DFT results

Crystal & Space group & System & Theory & Remark & Result & observed \\
\hline
cadmium germanium nitride & I$\bar{4}$2d, No. 122 & - & r2SCAN+rVV10 & - & calculated bandgap energy 1.2 eV & - \\
tetracalcium aluminoferrite & P2$_1$/m, No. 11 & - & r2SCAN+U & - & crystal density 3.77 g/cm^3; formation energy with respect to competing phases 15 meV atom⁻¹ & Ca2FeAlO5 (Ima2): density = 3.77 g/cm³ (printed as relative density) \\
CuSiB$_6$ & Cmce, No. 64 & - & DFT (r2SCAN) & - & cell volume per atom 9 A^3/atom & - \\
Pt$_3$Al & I4/mmm, No. 139 & - & DFT (r2SCAN) & - & crystal density 17.06 g/cm^3; formation energy with respect to competing phases 141 meV atom⁻¹; cohesive energy 5.74 eV atom⁻¹; D(E$_F$) 0.95 per eV per atom & Pt3Al (phase not stated): density = 17.453 g/cm³ (X-ray) \\
ScMnP & P$\bar{6}$2m, No. 189 & - & DFT (r2SCAN) & - & net magnetization 1.0 Bohr magnetons per atom & - \\
gadolinium vanadate & Ia$\bar{3}$d, No. 230 & - & DFT (r2SCAN) & - & crystal density 5.58 g/cm^3; formation energy with respect to competing phases 142 meV atom⁻¹; cohesive energy 6.45 eV atom⁻¹ & GdVO4 (zircon, I41/amd): density = 5.48 g/cm³ (single crystal) \\
KTl$_3$Zn$_2$B$_4$O$_{10}$ & P$\bar{1}$, No. 2 & - & hybrid DFT (HSE06) & - & calculated smallest direct gap 4.01 eV & - \\
magnesium silicon phosphide & Pna2$_1$, No. 33 & - & r2SCAN+rVV10 & - & crystal density 2.28 g/cm^3; formation energy with respect to competing phases -74 meV atom⁻¹; cohesive energy 3.96 eV atom⁻¹ & MgSiP2 (chalcopyrite, I-42d): density = 2.296 g/cm³ (X-ray) \\
YAsS & Cmce & - & r2SCAN+rVV10 & - & net magnetization 0.0 Bohr magnetons per atom & - \\
CsGdF$_4$ & Pmma, No. 51 & - & DFT (r2SCAN) & - & cell volume per atom 20 A^3/atom & - \\
BaSrPd & R3m, No. 160 & - & r2SCAN+rVV10 & - & ΔH$_f$ -0.4 eV atom⁻¹ & - \\
chalcopyrite CdGeAs2 & I-42d & start: HSE06 & G0W0 from HSE06 & - & lowest direct HSE06+G0W0 bandgap 0.53 eV; difference between the lowest direct and fundamental band gaps (E$_{dir}$ − E$_g$) from G₀W₀ on top of HSE06 0.00 eV & band gap = 0.53 eV (0 K) \\
NaHfS2 & P63/mmc & (10-12) surface & DFT (r2SCAN) & - & E$_{surf}$ 0.6 J m-2 & - \\
Cs$_2$Au & P4$_2$/mnm, No. 136 & - & r2SCANh & - & crystal density 3.85 g/cm^3; formation energy with respect to competing phases 35 meV atom⁻¹ & - \\
Ba$_2$LuH$_3$O$_2$ & Cccm, No. 66 & - & an estimate of Ce³⁺'s light (PBEsol ΔSCF and a learned potential's force constants, scaled to measurement) & - & estimated E$_{em}$ (Ce³⁺, 5d→4f) 1.92 eV & - \\
BaCa7Mn15BeP16 & P3m1 & (10-12) surface & DFT (r2SCAN) & may be polar & E$_{surf}$ 1.1 J m-2 & - \\